First-principles data

* Cs2GeCl6 (space group Fm-3m): r2SCAN+rVV10 V/N 29.0 Å^3/atom; vs expt.: volume = 29.56 Å³/atom (diffraction)
* Cs2Cu7Se4Te2 (space group P4mm, no. 99): DFT (r2SCAN) ΔEf -0.46 eV atom⁻¹